Calculated properties

Compound, Symmetry, Case, Theory, Remark, Magnetic moment per atom [μB/atom], lab value
Pt4Ni3, "R3, No. 146", FM, rVV10, -, 0.5, -
RuCo2NiIrAl5, Amm2, -, optB88-vdW, -, 0.0, -
SrCuMnGe2, "I-4m2, No. 119", +2% [001] uniaxial strain, r2SCAN, -, 0.8, -
URuGa5, "P4/mmm, No. 123", -, PBEsol, not the ground state, 0.2, -
Ti4CrAlN2, "P-6m2, No. 187", -, PBEsol+SOC, -, 0.3, -
TaRuCoGa, "F-43m, No. 216", "biaxial ε_∥ = -2%, (111) plane", PBEsol, -, 0.2, -
VOCl, -, "2D sheet, +2.4% equibiaxial in-plane strain", HSE06, -, 0.7, -
MnB, "Cmcm, No. 63", -, HISS, -, 1.4, "saturation moment per atom = 0.77 μB (10 K, vibrating-sample magnetometry)"